Computed values

According to PBE0@PBE, a LiZnP(110) slab (F-43m) (18.3 Å film) has a calculated lowest direct band-gap energy E<sub>dir</sub> of 2.827 eV.

At the optB88-vdW level, a two-dimensional crystal of Sb<sub>2</sub>Te<sub>3</sub> (R-3m) (2 layers) shows a hole eff. mass (directional harmonic avg.) of 0.214 m_e.

According to PBE+D3(BJ), an ordered Mg<sub>0.5</sub>Cd<sub>0.5</sub>Se(11-20) slab (R3m) (8.6 Å film) (remark: doubtful: it includes the strain energy of another functional's geometry) has a surface energy σ of 0.58 J m-2.

At the DFT-LDA level, a two-dimensional crystal of SnSTe (remark: doubtful) shows a DOS within ~0.4 eV of E<sub>F</sub> of 0.377 states/eV per atom.

According to PBE0+D4, a neutral P-on-In antisite (site 5 of 6) in In6P5Sb (P1) (36-atom cell) has a calculated largest energy gap near the Fermi level of 1.412 eV and a calculated E<sub>LUMO</sub> − E<sub>HOMO</sub> of 1.412 eV. When In6P5Sb (alloy, F-43m) is measured, the band gap is 1.03 eV (film, 10 K, fit to optical absorption spectrum).

According to DFT (PBE), a Ni<sub>2</sub>Cu<sub>5</sub>(100) slab (C2/m) (12.3 Å film) (remark: doubtful: it includes the strain energy of another functional's geometry) has a surface energy σ of 1.67 J m-2.

According to DFT (PBEsol), a rock-salt SrS(001) slab (17.9 Å film) has a surface energy σ of 0.44 J m-2.

According to DFT (PBE), vanadium at the cadmium position in ordered Mg<sub>0.5</sub>Cd<sub>0.5</sub>Te (R3m) (under +0.75% of biaxial strain in the (0001) plane ({111} on the underlying cubic axes), 25% V) has a cell spin magnetic moment of 3 μ_B and a maximum atom-resolved spin moment of 2.406 μ_B.